First-principles data

When MgNb₂O₆ (P4̄2₁m) (+2.25% uniaxial deformation along [110]) is calculated with GGA-PBEsol, the calculated direct band gap is 2.538 eV. Experimentally, unstrained MgNb2O6 (Pbcn) has an optical gap of 4.2 eV (single crystal, 15 K, optical absorption edge).

We ran HSE06 on BiSi₂NbO₈ (I4̄m2) (+2.25% uniaxial deformation along [001]) and found that its calculated direct band gap is 1.929 eV.

We ran GFN1-xTB (tight binding) on BN (Fmm2) (-3% uniaxial strain along [001]) and found that its calculated direct band gap is 3.945 eV. When BN (hexagonal (h-BN), P63/mmc) is measured, the smallest direct gap is 6.45 eV (film, doped, 300 K, photocurrent excitation spectroscopy).

We ran PBE+SOC on cubic PbHfO3 (Pm-3m) and found that its calculated direct band gap is 2.217 eV. Experimentally, PbHfO3 (perovskite, Pbam) has a band gap of 3.4 eV (optical measurement).